Simulation summary

MoTe₂, ultrathin sheet, under an in-plane biaxial strain of +3%
functional: PBE
avg. NN distance r_NN: 2.762 Å
separation of the outermost nuclei along the surface normal: 4.064 Å
min. Mo–1NN distance: 2.714 Å
distance from molybdenum to the furthest atom in its first coordination sphere: 2.972 Å

ZrO₂ (P4₂/nmc), -3% (100) biaxial strain
functional: PET-MAD-S 1.6 (machine-learned potential)
average volume per atom: 11 Å³/atom
measured: unstrained ZrO2 (P42/nmc): volume = 11.16 Å³/atom (diffraction)

Hf₂NbN₃ (Immm), cell parameters taken from Ti₂NbN₃
functional: LAK
average DOS within approximately ±0.2 eV of the Fermi level: 0.267 states/eV per atom

ordered RuGe₀.₅Si₀.₅ (P2₁)
functional: SevenNet-l3i5 (machine-learned potential)
average volume per atom: 14 Å³/atom

Si₄Ge₂CSn (P3m1), P3m1 configuration, 23% heteroatomic pairs
functional: PBEsol
configurational energy relative to the ordered P3m1 structure containing 31% unlike pairs: -190.6 meV per atom

Pd₅NiTe₆ (P3̄m1), uniaxially strained by -0.75% along [0001]
functional: PBE
average volume per atom: 21 Å³/atom

WMoO6 (Imma), +1% biaxial strain in the (100) plane
functional: r2SCAN
total energy per atom referenced to zero strain: 2.969 meV per atom
⟨σ_∥⟩ (tension positive): 3.689 GPa

TaVS5 (I4mm)
functional: MACE-MPA-0 (machine-learned potential)
remark: without LO-TO splitting
highest Γ-point phonon frequency: 446 cm-1